Computed values

With r2SCAN, we obtain for hexagonal HfZnIn in #194 a theoretical density of 10.47 g/cm3, an average nearest-neighbor distance of 2.773 Å, an a-axis length of 4.548 Å, a cell length c of 6.353 Å and an average distance from the Zn site to its 11 nearest neighbors of 2.967 Å.
Calculations on orthorhombic Rb4BiAsSb4 in #42 with r2SCAN yield a theoretical density of 4.300 g/cm3, an average nearest-neighbor distance of 3.142 Å, an a-axis length of 9.514 Å, a b-axis length of 11.04 Å, a cell length c of 16.37 Å and an average Rb-site bond length (first coordination sphere) of 3.884 Å.
With r2SCAN, we obtain for rocksalt tantalum monocarbide in #225 (ε_[110] = +1.5%, uniaxial) a theoretical density of 14.32 g/cm3, an average nearest-neighbor distance of 2.226 Å, a shortest center-to-vertex distance in the C coordination polyhedron of 2.226 Å, a longest C bond length in the first coordination shell of 2.242 Å and an average Poisson strain of -0.392 %. When unstrained TaC (Fm-3m) is measured, the density is 14.3 g/cm³ (298 K).
With r2SCAN, we obtain for monoclinic TaNbV3 in #8 a theoretical density of 9.281 g/cm3, an average nearest-neighbor distance of 2.608 Å, an a-axis length of 9.885 Å, a b-axis length of 3.120 Å, a cell length c of 6.856 Å and an interaxial angle β in the conventional cell of 133.8 °.
Calculations on trigonal Hg6S3Se2Te in #156 with r2SCAN yield a theoretical density of 7.640 g/cm3, an a-axis length of 4.324 Å and an average distance from the Hg site to its 4 nearest neighbors of 2.655 Å.
With r²SCAN+D3(BJ), we obtain for monoclinic ZrSe2S6 in #12 a theoretical density of 3.682 g/cm3, an average nearest-neighbor distance of 2.477 Å, an a-axis length of 11.94 Å, a b-axis length of 3.589 Å, a cell length c of 10.28 Å and an interaxial angle β in the conventional cell of 115.3 °.
Calculations on rhombohedral magnesium metastannate in #155 with r2SCAN yield a theoretical density of 5.640 g/cm3, an average nearest-neighbor distance of 2.041 Å, an a-axis length of 5.240 Å, a cell length c of 14.19 Å and an average distance from the Sn site to its 6 nearest neighbors of 2.086 Å.
Calculations on SrCa3Au4P4 in C2/m with r2SCAN yield a theoretical density of 7.242 g/cm3, an average nearest-neighbor distance of 2.699 Å, an a-axis length of 17.77 Å, a b-axis length of 4.285 Å, a cell length c of 7.421 Å and an interaxial angle β in the conventional cell of 114.7 °.
Calculations on Be2Zn3S4Te in R3m with r2SCAN yield a theoretical density of 4.078 g/cm3, an average nearest-neighbor distance of 2.269 Å, an a-axis length of 3.779 Å, a cell length c of 46.42 Å and an average Be-site bond length (first coordination sphere) of 2.284 Å.
Calculations on rhombohedral Ta2Cr3Mn in #166 with r2SCAN yield a theoretical density of 11.79 g/cm3, an average nearest-neighbor distance of 2.556 Å, an a-axis length of 4.827 Å, a cell length c of 11.99 Å and an average distance from the Cr site to its 6 nearest neighbors of 2.421 Å.
Calculations on tetragonal LaHgSbO in #129 with r2SCAN yield a theoretical density of 8.518 g/cm3, an average nearest-neighbor distance of 2.687 Å, an a-axis length of 4.363 Å, a cell length c of 9.773 Å and an average distance from the Sb site to its 4 nearest neighbors of 2.931 Å.
With r2SCAN, we obtain for monoclinic K2AuLiS2 in #12 a theoretical density of 3.322 g/cm3, an average nearest-neighbor distance of 2.579 Å, an a-axis length of 14.95 Å, a b-axis length of 4.636 Å, a cell length c of 4.994 Å and an interaxial angle β in the conventional cell of 90.05 °.
Calculations on cubic In4Sn4BiSb3 in #215 with r2SCAN yield a theoretical density of 6.392 g/cm3, an average nearest-neighbor distance of 3.147 Å, an a-axis length of 7.318 Å, a Bi–neighbour distance averaged over the 4 closest atoms of 3.235 Å and a Sb–neighbour distance averaged over the 4 closest atoms of 3.147 Å.
Calculations on tetragonal In2Pd3Zn in #123 with r2SCAN yield a theoretical density of 10.45 g/cm3, an average nearest-neighbor distance of 2.741 Å, an a-axis length of 3.173 Å, a cell length c of 9.696 Å and an average distance from the In site to its 14 nearest neighbors of 2.983 Å.
Calculations on VRu3 in Pm-3m with r2SCAN yield a theoretical density of 10.93 g/cm3, an average nearest-neighbor distance of 2.669 Å, an a-axis length of 3.775 Å and an average distance from the Ru site to its 12 nearest neighbors of 2.669 Å.
With PBEsol, we obtain for CoCuGa2 in I-4m2 a theoretical density of 8.873 g/cm3, an average nearest-neighbor distance of 2.487 Å, an a-axis length of 3.517 Å, a cell length c of 7.925 Å and an average distance from the Ga site to its 12 nearest neighbors of 2.595 Å.
Calculations on cubic Ca2CuSi in #225 with r2SCAN yield a theoretical density of 3.195 g/cm3, an average nearest-neighbor distance of 3.072 Å, an a-axis length of 7.095 Å and an average distance from the Cu site to its 8 nearest neighbors of 3.072 Å.
With r²SCAN+D3(BJ), we obtain for monoclinic NbSeS4 in #15 a theoretical density of 3.637 g/cm3, an average nearest-neighbor distance of 2.251 Å, an a-axis length of 11.34 Å, a b-axis length of 7.309 Å, a cell length c of 6.616 Å and an interaxial angle β in the conventional cell of 90.49 °.
With r2SCAN, we obtain for VTaNbIr in F-43m a theoretical density of 13.80 g/cm3, an average nearest-neighbor distance of 2.724 Å, an a-axis length of 6.290 Å and an average distance from the V site to its 8 nearest neighbors of 2.724 Å.
With r2SCAN, we obtain for hexagonal SrPd5 in #191 a theoretical density of 9.242 g/cm3, an average nearest-neighbor distance of 2.765 Å, an a-axis length of 5.413 Å, a cell length c of 4.388 Å and a Pd–neighbour distance averaged over the 6 closest atoms of 2.696 Å. Experimentally, it has a density of 9.266 g/cm³ (Cu5Ca type) and a = 5.383, c = 4.392 Å (diffraction).
Calculations on hexagonal barium monoxide in #194 with r2SCAN yield a theoretical density of 5.118 g/cm3, an average nearest-neighbor distance of 2.620 Å, an a-axis length of 4.539 Å, a cell length c of 5.577 Å and an average distance from the Ba site to its 4 nearest neighbors of 2.662 Å. In the lab, BaO (rock salt, Fm-3m) shows a density of 6.001 g/cm³ (296 K, X-ray density).
With r2SCAN, we obtain for tetragonal Zr4NiCu3 in #123 a theoretical density of 7.505 g/cm3, an average nearest-neighbor distance of 2.797 Å, an a-axis length of 3.250 Å, a cell length c of 12.87 Å and an average Zr-site bond length (first coordination sphere) of 2.920 Å.
Calculations on tetragonal TlCuTe in #129 with r²SCAN+rVV10 yield a theoretical density of 8.533 g/cm3, an average nearest-neighbor distance of 2.886 Å, an a-axis length of 4.271 Å, a cell length c of 8.440 Å and an average distance from the Te site to its 4 nearest neighbors of 2.659 Å.
Calculations on hexagonal Cd3STe2 in #186 with r2SCAN yield a theoretical density of 5.436 g/cm3, an average nearest-neighbor distance of 2.690 Å, an a-axis length of 4.477 Å, a cell length c of 21.98 Å and an average distance from the Cd site to its 4 nearest neighbors of 2.749 Å.
With PBEsol, we obtain for tetragonal Nb3FeRh2 in #123 a theoretical density of 10.09 g/cm3, an average nearest-neighbor distance of 2.690 Å, an a-axis length of 2.851 Å, a cell length c of 10.94 Å and an average Nb-site bond length (first coordination sphere) of 2.842 Å.
With r2SCAN, we obtain for trigonal Hg3Se2Te in #156 a theoretical density of 7.785 g/cm3, an average nearest-neighbor distance of 2.705 Å, an a-axis length of 4.463 Å, a cell length c of 21.94 Å and an average distance from the Hg site to its 4 nearest neighbors of 2.738 Å.
With r2SCAN, we obtain for orthorhombic Hf2WN3 in #71 a theoretical density of 14.52 g/cm3, an average nearest-neighbor distance of 2.205 Å, an a-axis length of 3.127 Å, a b-axis length of 4.462 Å, a cell length c of 9.555 Å and an average distance from the W site to its 6 nearest neighbors of 2.257 Å.
With PBEsol, we obtain for Ca2Zn2SiAl in P-6m2 a theoretical density of 3.550 g/cm3, an average nearest-neighbor distance of 2.717 Å, an a-axis length of 4.343 Å, a cell length c of 7.618 Å and an average distance from the Al site to its 3 nearest neighbors of 2.507 Å.
With r2SCAN, we obtain for NbPt in Amm2 a theoretical density of 14.41 g/cm3, an average nearest-neighbor distance of 2.719 Å, an a-axis length of 4.671 Å, a b-axis length of 8.330 Å, a cell length c of 5.117 Å and an average distance from the Nb site to its 12 nearest neighbors of 2.885 Å.
With r2SCAN, we obtain for Ba6ZrSe5O3 in Fmm2 a theoretical density of 4.931 g/cm3, an average nearest-neighbor distance of 2.626 Å, an a-axis length of 10.58 Å, a b-axis length of 12.40 Å, a cell length c of 13.94 Å and an average O-site bond length (first coordination sphere) of 2.038 Å.
With r2SCAN, we obtain for tetragonal CrCu5 in #123 (remark: not the ground state; doubtful) a theoretical density of 8.982 g/cm3, an average nearest-neighbor distance of 2.467 Å, an a-axis length of 2.467 Å, a cell length c of 11.23 Å and an average distance from the Cu site to its 12 nearest neighbors of 2.524 Å.
Calculations on Hf2TiFe6Sn3 in Immm with r2SCAN yield a theoretical density of 10.66 g/cm3, an average nearest-neighbor distance of 2.618 Å, an a-axis length of 4.317 Å, a b-axis length of 6.108 Å, a cell length c of 12.95 Å and a Ti–neighbour distance averaged over the 8 closest atoms of 2.612 Å.